When Ge2LuMn2 (space group I4/mmm, #139) is calculated with r2SCAN meta-GGA, the volume per atom is 17.2 Å3/atom. We ran r2SCAN meta-GGA on BClO3Zn2 (space group R-3c, #167) and found that its volume per atom is 18.1 Å3/atom. When C16H19NO2 (space group C2) is calculated with r²SCAN+rVV10, the volume per atom is 8.8 Å3/atom. When Cl6Rb2SnZn (space group P1, #1) is calculated with r²SCAN+rVV10, the volume per atom is 29.9 Å3/atom. When HoK2ScTe4 (space group P2/m, #10) is calculated with r²SCAN+rVV10, the volume per atom is 33.3 Å3/atom. We ran r2SCAN meta-GGA on Fe4MgNb (space group F-43m, #216) and found that its volume per atom is 13.5 Å3/atom. We ran r²SCAN+rVV10 on Ag2BaS3SiTe (space group Cm, #8) and found that its volume per atom is 24.8 Å3/atom. When Cu2Zn (space group Cmmm) is calculated with r2SCAN meta-GGA, the volume per atom is 12.1 Å3/atom. When Si3Y2 (space group Imm2, #44) is calculated with r2SCAN meta-GGA, the volume per atom is 21.5 Å3/atom. When AuLa2Pd4Si3 (space group P-4m2, #115) is calculated with r2SCAN meta-GGA, the volume per atom is 19.1 Å3/atom. When Cu3S4Te (space group Pmn2_1, #31) is calculated with r2SCAN meta-GGA, the volume per atom is 19.8 Å3/atom. We ran r2SCAN meta-GGA on AuHfNb (space group P4/nmm, #129) and found that its volume per atom is 18.9 Å3/atom. When Ag2F3 (space group R-3c, #167) is calculated with r2SCAN meta-GGA, the volume per atom is 15.3 Å3/atom. We ran r²SCAN+U on Cr2Li5O8 (space group P-1, #2) and found that its volume per atom is 11.6 Å3/atom. When ScAsO4 (space group Cmcm) is calculated with r2SCAN meta-GGA, the volume per atom is 12.8 Å3/atom. We ran r2SCAN meta-GGA on CoGa5Li (space group P4/mmm, #123) and found that its volume per atom is 15.1 Å3/atom. We ran r2SCAN meta-GGA on Hf3Ni2Sc (space group Pmc2_1, #26) and found that its volume per atom is 18.2 Å3/atom. When Br7Cl5Sr6 (space group Amm2, #38) is calculated with r²SCAN+rVV10, the volume per atom is 36.0 Å3/atom. We ran r2SCAN meta-GGA on In3MgNa4 (space group P-4m2, #115) and found that its volume per atom is 24.9 Å3/atom. When As2CrZr6 (space group P-62m, #189) is calculated with r2SCAN meta-GGA, the volume per atom is 20.0 Å3/atom. We ran r²SCAN+rVV10 on AgAuSbTe3 (space group P21/m) and found that its volume per atom is 27.5 Å3/atom. We ran r²SCAN+rVV10 on GaTe4Y5 (space group I4/m, #87) and found that its volume per atom is 28.5 Å3/atom. We ran r2SCAN meta-GGA on AlMnNi4 (space group C2/m, #12) and found that its volume per atom is 11.3 Å3/atom. When C14H24AuKN2O6S2 (space group P-1, #2) is calculated with r²SCAN+rVV10, the volume per atom is 10.2 Å3/atom. We ran r2SCAN meta-GGA on Al3FeRu4 (space group P4/mmm, #123) and found that its volume per atom is 13.1 Å3/atom. When F3KPb (space group P2_13, #198) is calculated with r2SCAN meta-GGA, the volume per atom is 20.7 Å3/atom. We ran r2SCAN meta-GGA on MgRh4Ga3 (space group R-3m) and found that its volume per atom is 13.7 Å3/atom. We ran r2SCAN meta-GGA on BiMg2O6Zr (space group R3, #146) and found that its volume per atom is 12.0 Å3/atom. When Ni9Pt2Sb (space group P4/mmm) is calculated with r2SCAN meta-GGA, the volume per atom is 12.1 Å3/atom. When AcCoNaO4 (space group P2_1/m, #11) is calculated with r²SCAN+U, the volume per atom is 18.3 Å3/atom. When C6H20Cl2N4O4S (space group C2/c) is calculated with r²SCAN+rVV10, the volume per atom is 8.9 Å3/atom. Measurements on it find a volume of 9.13 Å³/atom (110 K, diffraction). We ran r2SCAN meta-GGA on Pt4Zn2Zr3 (space group C2/m, #12) and found that its volume per atom is 17.6 Å3/atom.